| compound | space group | method | calculated band gap [eV] | measured |
|---|---|---|---|---|
| HBr2 | P2_1/c | HSE06 | 3.39 | - |
| Y2MnFe2Si5 | P4/mnc | PBEsol | 0.00 | - |
| Ti6CoRh | Pm-3 | PBE | 0.00 | - |
| thallium tantalum selenide | I-43m | HSE06 with spin-orbit coupling | 2.35 | - |
| Li2Be6GeN6 | P-31m | r2SCAN | 1.37 | - |
| BaFeBO4 | P312 | r2SCAN+U | 3.21 | - |
| Sb2Te2Se | R-3m | HSE06 | 0.15 | Sb2Te2Se (alloy, R-3m): band gap = 0.24 eV (300 K, infrared transmission) |
| alpha-antimony trioxide | - | HSE06 | 4.33 | band gap = 4.2 eV (senarmontite) |
| Sr3P2S8 | P-3m1 | r2SCAN+rVV10 | 1.91 | - |
| Cs2Hg6S7 | P42nm | HSEsol | 1.17 | band gap = 1.61 eV |
| Li2InAlTe4 | I-4 | HSEsol | 2.57 | - |
| MnNiBe2 | F-43m | r2SCAN | 0.00 | - |